Simulation summary

Sc3CuO [Pm-3m]
functional: DFT (LDA)
formation energy: -1.47 eV/atom

ZrTi3N4O2 [Cm]
functional: DFT-r2SCAN
hole mass (harmonic mean over directions): 0.364 m_e
highest zone-centre vibration of the computed cell: 709.6 cm⁻¹

Al2SnSe [I-42d], +2% biaxial strain in the (110) plane
functional: vdW-DF2
volume: 31.4 Å³/atom

Na2Se [Fdd2]
functional: DFT-HSE06
volume: 25.3 Å³/atom
lab value: Na2Se (Fm-3m): volume 26.31 Å³/atom (diffraction)

wurtzite mercury sulfide
functional: r2SCAN+D3(BJ)
volume: 25.8 Å³/atom
lab value: HgS (F-43m): volume 25.05 Å³/atom (diffraction)

LiZnP [F-43m]
functional: DFT-r2SCAN
volume: 15.5 Å³/atom
lab value: volume 16.08 Å³/atom (diffraction)

silicon diselenide (SiSe2) [Ibam], pressure: 2 GPa
functional: HSE06+D3
volume: 25.7 Å³/atom
lab value: SiSe2 (Ibam) at ambient pressure: volume 28.28 Å³/atom (diffraction)

LiAg4Br5 [I4/m]
functional: DFT-HSE06
remark: doubtful
hole mass (harmonic mean over directions): 0.745 m_e

Ni2CuAl [I4/mmm], under biaxial strain of +1% in the (001) plane
functional: PET-OMat-S (machine-learned potential)
energy relative to the unstrained cell: 1.021 meV/atom
mean in-plane stress, positive in tension: 1.302 GPa

Cu2MnSiSe4 [I-42m], under biaxial strain of +0.8% in the (001) plane
functional: DFT-PBEsol
net magnetic moment: 0.62 μB/atom

Cs3KAu2P2 [Pm], cell parameters taken from Cs3KAg2P2
functional: DSH+SOC
calculated band gap: 1.74 eV

V2Se [P4/nmm], cell parameters taken from Ta2Se
functional: r2SCAN+D3(BJ)
remark: without LO-TO splitting
highest zone-center phonon frequency: 319 cm-1

Hf2TaAu [P4/mmm]
functional: DFT-PBEsol
resistivity times mean free path, ρλ (in the basal plane): 7.559 10⁻¹⁶ Ω m²
resistivity times mean free path, ρλ (along c): 10.92 10⁻¹⁶ Ω m²

CuGe2As3 [Cc]
functional: optB86b-vdW
calculated band gap: 0.00 eV

Sn2Te3 [R-3m]
functional: rVV10
lowest optical phonon at the zone centre (negative if imaginary): 43.20 cm⁻¹

MgGa2S3Se [P1]
functional: DFT-r2SCAN
formation energy: -1.06 eV/atom

ordered MgS0.25Se0.75 [Pm-3m], ε_[110] = +0.8%, uniaxial
functional: DFT-r2SCAN
remark: without LO-TO splitting
highest zone-center phonon frequency: 241 cm-1

V4AgAlC2 [P-6m2]
functional: DFT-PBEsol
phonon-limited resistivity at 300 K: 24.0 μΩ cm

ScSn3C3N [Pm]
functional: DFT-HSE06
mean distance from the Sc site to its 4 nearest neighbours: 2.183 Å

LaIn2BiTeS3 [Pm]
functional: DFT-PBEsol
remark: doubtful
mean electron effective mass: 0.13 m_e

CrB-type HfNi
functional: DFT-r2SCAN
remark: doubtful
phonon-limited resistivity at 300 K: 26.5 μΩ cm

TiVMoCu [F-43m]
functional: SG4
lowest optical phonon at the zone centre (negative if imaginary): 191.2 cm⁻¹

L12-ordered Fe3Pt, under biaxial strain of +1.5% in the (111) plane
functional: MEAM (force field)
volume: 12.8 Å³/atom
lab value: unstrained Fe3Pt (Pm-3m): volume 12.97 Å³/atom (diffraction)

Ba2Ag [I4/mcm]
functional: rev-vdW-DF2
calculated band gap: 0.00 eV

Cu3VSe3Te [R3m], cell parameters taken from Cu3VS3Te
functional: LDA+U
lowest optical phonon at the zone centre (negative if imaginary): 61.10 cm⁻¹

Ni2CuAl3 [P-3m1]
functional: DFT-PBEsol
formation energy: -0.54 eV/atom

CaMgCu [I4mm]
functional: DFT-PBEsol
remark: doubtful
density of states within about 0.2 eV of the Fermi level: 0.558 states/eV per atom

ordered Zr0.5Ti0.5N [Pmmn]
functional: DFT-r2SCAN
lattice constant a: 3.125 Å
lattice constant b: 4.448 Å
lattice constant c: 6.256 Å
density: 6.382 g/cm³
mean distance to the nearest neighbour: 2.169 Å

Hg2SnGeP4 [I-4]
functional: DFT-r2SCAN
calculated band gap: 0.18 eV

ordered MgS0.25Te0.75 [Cm], under biaxial strain of +1% in the (001) plane
functional: DFT-r2SCAN
lowest optical phonon at the zone centre (negative if imaginary): 46.91 cm⁻¹
mean electronic relative permittivity: 4.770
long-wavelength refractive index (mean over directions): 2.184

Ge5Se4Te [Immm]
functional: DFT (LDA)
remark: doubtful: it includes the strain energy of another functional's geometry
formation energy: -0.20 eV/atom

Mg3NSb [Pm-3m]
functional: DFT-PBEsol
volume: 16.3 Å³/atom